With optB88-vdW, we obtain for SnGe (P-3m1) a calculated band gap of 0.00 eV. Calculations on Cs3KPt2H4 (P-4m2) with DFT-HSE06 yield a calculated band gap of 2.46 eV. Calculations on BaBi2O4 (R-3m) with DFT-HSE06 yield a calculated band gap of 2.04 eV. Calculations on Al2 B1 In1 P4 (R3m) (at 4 GPa) with DFT-HSE06 yield a calculated band gap of 0.90 eV. With DFT-r2SCAN, we obtain for wurtzite CdSe (P6₃mc) a calculated band gap of 1.08 eV. Measurements on it find a band gap of 1.73 eV (wurtzite). Calculations on Lu2Si2O7 (C2/m) (+3% biaxial strain in the (100) plane) with DFT-r2SCAN yield a calculated band gap of 5.22 eV. When unstrained Lu2Si2O7 (C2/m) is measured, the optical gap is 7.15 eV (10 K, exciton peak in synchrotron VUV luminescence excitation). Calculations on ordered Sc₂Zr₀.₅Ti₀.₅In₃ (I4/mmm) with DFT-HSE06 yield a calculated band gap of 0.00 eV. With DFT-HSE06, we obtain for Ga1 S1 Se1 Tl1 (C2/m) a calculated band gap of 0.93 eV.